ordered RbIBr0.5Cl0.5 in Cm, No. 8, (1+1) SL by r²SCAN → average electronic part of the relative permittivity 3.149, static refractive index n(0) averaged over directions 1.775
fluorite-type tin dioxide by HSE06 → crystal density 7.784 g cm⁻³, average nearest-neighbor distance ⟨dNN⟩ 2.186 Å, cell length a 5.048 Å, average bond length from Sn to its 8 closest atoms 2.186 Å [expt.: SnO2 (P42/mnm): density 7 g/cm³ (288 to 298 K)]
CuNiGe in Amm2, No. 38 by SevenNet-l3i5 (machine-learned potential) (remark: without LO-TO splitting) → highest phonon wavenumber at q = 0 (without LO–TO splitting) 333 1/cm
CsTlO2 in R3m by PBEsol (remark: without LO-TO splitting) → highest phonon wavenumber at q = 0 (without LO–TO splitting) 399 1/cm
RbNaCdF6 in P312, +1.5% shear strain between [11-20] and [0001] by r²SCAN → minimum optical phonon frequency ω_min at the Γ point (imaginary modes negative) 36.68 1/cm
ordered Hf1.5Zr0.5NS in P3m1, No. 156 by HSE06 → DOS within ~0.2 eV of EF 0.341 states/eV per atom
delafossite silver indium oxide by r²SCAN → calculated minimum direct band gap 1.506 eV [expt.: smallest direct gap 3.0 eV (3-layer polytype, powder, diffuse reflectance)]
AlIn2BAs4 in Amm2, No. 38 by r2SCAN+D4 (remark: doubtful: it includes the strain energy of another functional's geometry) → heat of formation -0.2 eV/atom
YRu2Ga2B in P4/mmm by r²SCAN → heat of formation -0.7 eV/atom
Ag3Pd in I4/mmm, No. 139 by HSE06 → DOS within ~0.2 eV of EF 0.225 states/eV per atom
CdK4P2 in R-3m, No. 166 by PBEsol → V/N 35 A^3/atom
Al2Co3W in P4/mmm, No. 123, (001)-plane biaxial strain: -1.5% by r2SCAN+rVV10 → calculated electronic band gap 0.0 eV
Ag2BeSiTe4 in I-4, No. 82 by HSE06 → calculated electronic band gap 1.7 eV
SnGe2Pb2 in Cm, No. 8 by PET-MAD-S 1.6 (machine-learned potential) → minimum optical phonon frequency ω_min at the Γ point (imaginary modes negative) 21.44 1/cm
MgMnIn2F6 in Fm-3m, No. 225 by HSE06 → conduction-band effective mass 0.43 m_0
Nb4TeS7 in P3m1 by PET-MAD-S 1.6 (machine-learned potential) (remark: doubtful: it includes the strain energy of another functional's geometry) → heat of formation -1.1 eV/atom
CdSnPAs in I212121 by PET-OMAD-S (machine-learned potential) → shear modulus (VRH average) 26.68 GPa, Young's modulus (Voigt–Reuss–Hill average) 69.38 GPa, Voigt-Reuss-Hill Poisson ratio ν_VRH 0.300, polycrystalline longitudinal elastic wave velocity vl 4.205 km/s, transverse acoustic velocity vT in polycrystalline form 2.246 km/s, θD^el 250.7 K
Ta3Mo in Immm by HISS → calculated electronic band gap 0.0 eV
ZnK2Cs2As2 in R-3m, No. 166 by SOGGA → orientationally averaged effective hole mass (harmonic average) 1.533 m_0, shear modulus (VRH average) 7.45 GPa, Young's modulus (Voigt–Reuss–Hill average) 18.99 GPa, stiffness matrix element C11 25.25 GPa, stiffness matrix element C12 10.14 GPa
CuAuCo in P3m1, No. 156 by PBEsol → minimum optical phonon frequency ω_min at the Γ point (imaginary modes negative) 80.02 1/cm
La3Cs3S3Te2Se in Cm, No. 8 by PBEsol+D3(BJ) → V/N 34 A^3/atom
Zr3Cd3Cu2 in P-62m by PET-OMAD-S (machine-learned potential) (remark: doubtful: it relaxed to a cell whose proportions differ from the given one's by over 8%; without LO-TO splitting) → highest phonon wavenumber at q = 0 (without LO–TO splitting) 209 1/cm
wolframite-type zinc tungstate by PET-OMAD-S (machine-learned potential) (remark: without LO-TO splitting) → highest phonon wavenumber at q = 0 (without LO–TO splitting) 875 1/cm [expt.: highest zone-centre phonon 906.9 cm⁻¹ (wolframite, 298 K, highest Raman-active mode, Ag; infrared modes not listed, Raman spectroscopy)]
Pb4S3O5 in P1 by LDA → DOS within ~0.4 eV of EF 0.381 states/eV per atom
ordered Hf0.5Ti0.5PdW in Imm2, No. 44 by r²SCAN (remark: without LO-TO splitting) → highest phonon wavenumber at q = 0 (without LO–TO splitting) 292 1/cm
Rb2SnGeSbBi in Cm by PET-OMat-S+D3(BJ) (machine-learned potential) → heat of formation -0.2 eV/atom
RhCoNb10 in C2/m, No. 12, (100)-plane biaxial strain: +1.5% by r²SCAN → DOS within ~0.4 eV of EF 0.919 states/eV per atom, strain energy 5.933 meV/atom, mean in-plane stress σ∥ (positive = tensile) 3.793 GPa
CaSc2SnO6 in R3, on the lattice of CaY2SnO6 by HSE06 → calculated minimum direct band gap 4.718 eV
MoTaGe2Si2 in Amm2, No. 38 by PBEsol → θD^el 547.6 K
AgF in P63/mmc by PBEsol+D3(BJ) (remark: doubtful: it relaxed to a cell whose proportions differ from the given one's by over 8%) → minimum optical phonon frequency ω_min at the Γ point (imaginary modes negative) 53.15 1/cm
bismuth tungstate in Aea2, No. 41, -0.75% axial strain in the [010] direction by r²SCAN → minimum optical phonon frequency ω_min at the Γ point (imaginary modes negative) -34.24 1/cm, average electronic part of the relative permittivity 5.666, static refractive index n(0) averaged over directions 2.380
wurtzite aluminum antimonide by PBEsol → V/N 29 A^3/atom [expt.: AlSb (F-43m): volume 28.86 Å³/atom (diffraction)]